Calculated properties

Calculations on the hafnium tantalum niobium carbide HfTaNbC2 (Imm2, #44) (under biaxial strain of +1% in the (001) plane) with PBEsol yield a DOS within ~0.2 eV of EF of 0.321 states/eV per atom, a strain energy per atom of 4.465 meV per atom and a mean biaxial stress (tension positive) of 5.100 GPa.
Calculations on W2CrSe4Te2 (P3m1, #156) with HSEsol (remark: not the ground state; doubtful) yield a calculated band-gap energy of 1.19 eV.
In experiments on HfO2 (phase not stated) at ambient pressure, the thermal conductivity is 1.14 W/(m K) (298 to 698 K) and the thermal conductivity is 1.7 W/(m K). With r2SCAN, we obtain for tetragonal HfO2 (at 2.5 GPa) a frequency of the lowest Γ-point optical mode (negative values denote imaginary frequencies) of 85.66 1/cm, a mean phonon thermal conductivity κph at a temperature of 300 K of 5.091 W/m-K, a κ_lat ⊥ c at 300 K of 5.452 W/m-K, a c-axis lattice thermal conductivity at 300 K of 4.368 W/m-K and a directionally averaged lattice thermal conductivity at 300 K without isotope scattering of 5.096 W/m-K.
With PBEsol+U, we obtain for Pb2MnTeO6 (Fm-3m, #225) (remark: not the ground state) a maximum site-projected spin moment of 4.579 μB.
Experiment gives SnO2 (P42/mnm) a band gap of 3.6 eV (300 K, optical). Calculations on the tin oxide SnO2 (Pbca, #61) with HSE06 yield a calculated minimum direct energy gap of 3.099 eV.
Calculations on SrPtCuZn (R3m) (+2.4% uniaxial strain along [1-100]) with HSEsol yield a calculated band-gap energy of 0.00 eV.
With PET-MAD-S 1.6 (machine-learned potential), we obtain for the cesium potassium zirconium fluoride CsKZrF6 (P312, #149) a B0 of 17 GPa.
Calculations on the zinc oxide ZnO (under biaxial strain of -2.25% in the (10-10) plane) with r2SCAN yield a strain energy per atom of 6.907 meV per atom and a mean biaxial stress (tension positive) of -4.103 GPa.
Calculations on the barium strontium bismuth oxide Ba3SrBi2O (Immm, #71) with r2SCAN+rVV10 yield a formation energy of -1.74 eV per atom.
Calculations on Ca2AlAsO6 (Fm-3m, #225) with PBEsol (remark: doubtful) yield a reciprocal of the direction-averaged inverse hole effective mass of 0.917 m_0.
With PET-MAD-S 1.6 (machine-learned potential), we obtain for the lanthanum yttrium scandium antimonide La3YSc4Sb4 (I4mm, #107) a frequency of the lowest Γ-point optical mode (negative values denote imaginary frequencies) of 69.82 1/cm.
Calculations on YC (R-3m) with HSE06 yield a calculated band-gap energy of 0.00 eV.
With PBEsol, we obtain for InAlAsSb (P2221) a volume per atom of 28.4 Å3/atom.
With PBEsol, we obtain for Hf2SiB6 (P6/mmm, #191) a volume per atom of 9.5 Å3/atom.
Experiment gives Nb5Ni (Fd-3m) a volume of 16.44 Å³/atom (diffraction). With r2SCAN, we obtain for Nb5Ni (P4/mmm) a volume per atom of 16.8 Å3/atom.
Calculations on Ti3CuAl2 (P4/mmm) with optPBE-vdW yield a volume per atom of 15.7 Å3/atom.